Calculated properties

Zr3Ti3BBi2 (P-62m)
functional: r2SCAN
V/N: 19 A^3/atom

CsZr6Se8 (Pmm2)
functional: r2SCAN
V/N: 25 A^3/atom

Zn7Al2Ge7As16 (P-4), spin-unpolarized
functional: HSE06
V/N: 23 A^3/atom

Ti5Ge4 (Pnma)
functional: PBEsol
V/N: 16 A^3/atom

GdAlO3 (Pnma)
functional: r2SCAN
V/N: 13 A^3/atom

nitratine (NaNO3) (R-3c)
functional: r2SCAN+rVV10
V/N: 12 A^3/atom
lab value: volume = 12.28 Å³/atom (diffraction)

Mg2Zr3N5 (I4/mmm)
functional: r2SCAN
V/N: 11 A^3/atom

Co2ZnSi (P4/mmm)
functional: r2SCAN
V/N: 11 A^3/atom